Simulation summary

Within LDA, the ordered Si₂.₅Ge₁.₅C (100) surface (I4̄m2, #119) (film thickness 3.6 Å) (remark: doubtful: it includes the strain energy of another functional's geometry) is found to have a surface energy of 0.93 J/m².
the B1 calcium sulphide (001) surface (film thickness 14.1 Å) was studied in PBEsol, where its ionization potential equals 4.85 eV.
ordered Zr₀.₅Ti₀.₅Si (Pmn2₁, #31) was studied in r2SCAN+rVV10, where its density of states within about 0.4 eV of the Fermi level equals 0.338 states/eV per atom.
TaNbMo2Al12 (Pmmm) was studied in LAK (remark: doubtful: the cells may differ in a second way, such as a distortion that only some of them made, so their differences needn't come from the stated change), where its density of states within about 0.4 eV of the Fermi level equals 0.355 states/eV per atom.
Within r2SCAN, TaTiHf₄Nb₂Si₈ (Cmmm, #65) is found to have a mean distance from Ta to its 4 nearest neighbours of 2.608 Å.
Within PBE, Pb₆C₄SnGe (C2, #5) is found to have a mean distance from Ge to its 4 nearest neighbours of 2.724 Å and a mean distance from Sn to its 4 nearest neighbours of 2.814 Å.
Within HSE06@PBE, a neutral missing tellurium atom (VTe) in a sheet of WSeTe (36 atoms per supercell) (remark: doubtful) is found to have an electron affinity of 3.88 eV.
Within PBEsol, the (010) surface of In2GaAl2As5 (Cm) (8.3 Å film) is found to have an ionization potential of 5.13 eV.
Mg₃Cd₃Te₅Se (Cm, #8) was studied in PBE0@PBE, where its calculated band gap equals 2.77 eV.
titanium orthosilicate (P321, #150) was studied in PBE+U, where its calculated widest gap near the Fermi level equals 4.084 eV and its calculated gap between filled and empty levels equals 4.084 eV.
Within PBE, Zr₂GeSiO₈ (I4̄, #82) is found to have a formation energy of -2.77 eV per atom.
Within PBE, oxygen substituting for nitrogen (ON) (site 1 of 6) in InGa₅N₆ (P3m1, #156) (1 in every 18 substituted) is found to have a lattice constant a of 3.281 Å, a lattice constant c of 16.18 Å, a mean distance from the doped site to its 4 nearest neighbours of 2.083 Å and a change in volume per atom of 0.960 %.
Within PBE, the (100) surface of BaMgGe (P4/nmm) (9.3 Å film) (remark: doubtful: it includes the strain energy of another functional's geometry) is found to have a surface energy of 0.72 J/m².
Within PBEsol, the CrAlB₃ (010) surface (Cm, #8) (film thickness 7.3 Å) (remark: doubtful) is found to have a surface energy of 2.74 J/m².
Within HSE06, the Sc₄YN₅ (100) surface (C2/m, #12) (film thickness 18.8 Å) is found to have an ionization potential of 4.28 eV.
CoPdSi₂ (P2₁/m, #11) was studied in AM05, where its density of states within about 0.2 eV of the Fermi level equals 0.324 states/eV per atom.
A two-dimensional (2D) nanosheet of ordered GaSe₀.₅S₀.₅ was studied in PBE+D3 (remark: doubtful), where its ionization potential equals 5.90 eV.
When CuInSe2 (I-42d) is measured, the ionisation energy is 5.65 eV (single crystal, (011) face, photoelectron spectroscopy). Within PBEsol, the (110) surface of chalcopyrite CuInSe2 (I-42d) (4.1 Å film) is found to have an ionization potential of 5.32 eV.
the CoCu₂ (001) surface (I4/mmm, #139) (film thickness 5.6 Å) was studied in SevenNet-l3i5 (machine-learned potential), where its surface energy equals 1.26 J/m².
Within PBE+D3(BJ), a two-dimensional (2D) nanosheet of Re₃Se₄Cl (P1̄, #2) (number of layers: 2) is found to have an electron affinity of 5.19 eV.
Within PBE, the yttrium tantalate (100) surface (I4̄m2, #119) (film thickness 4.0 Å) is found to have an ionization potential of 7.00 eV.
Experimentally, ZrO2 (phase not stated) has an electron affinity of 2.4 eV. Within PBE, the (100) surface of ZrO2 (Pca21) (5.3 Å film) is found to have an electron affinity of 3.44 eV.
Within LDA, a sheet of TiAsCl (remark: doubtful) is found to have an ionization potential of 5.23 eV.
the Mo₄Ag (010) surface (Fmmm, #69) (film thickness 4.4 Å) was studied in PBE, where its mean distance to the nearest neighbour equals 2.569 Å, its distance between the film's outermost nuclei equals 2.576 Å and its shortest distance between two atoms equals 2.419 Å.
Within PBE, ordered GaP₀.₈As₀.₂ (Imm2, #44) is found to have a formation energy of -0.41 eV per atom.
The (010) surface of MnP-type NiSi (Pnma) (8.4 Å film) was studied in PBE, where its mean distance to the nearest neighbour equals 2.267 Å, its distance between the film's outermost nuclei equals 6.574 Å and its shortest distance between two atoms equals 2.246 Å.
Hf₄Ti₃N₇ (R3̄m, #166) was studied in RPBE, where its density of states within about 0.4 eV of the Fermi level equals 0.352 states/eV per atom.
A two-dimensional (2D) nanosheet of ordered Hf₀.₅Zr₀.₅Se₃ was studied in HSE06 (remark: doubtful), where its electron affinity equals 4.75 eV.
Within PBE, the triiron aluminide (110) surface (Fm3̄m, #225) (film thickness 6.1 Å) is found to have a density of states within about 0.2 eV of the Fermi level of 0.985 states/eV per atom, a spin polarisation near the Fermi level of -45.70 % and a largest spin moment on one atom of 2.432 μB.
Within vdW-DF-cx, a two-dimensional (2D) nanosheet of 2H-tungsten telluride (number of layers: 3) is found to have an electron affinity of 3.85 eV.
Within vdW-DF-C09, HfZr₂TiN₂ (Amm2, #38) is found to have a calculated band gap of 0.00 eV.
Within PBEsol, a neutral missing silicon atom (VSi) (site 9 of 11) in GeSi₁₁ (Cm, #8) (36 atoms per supercell) (remark: doubtful) is found to have a net spin moment of the cell of 0.500 μB and a largest spin moment on one atom of 0.093 μB.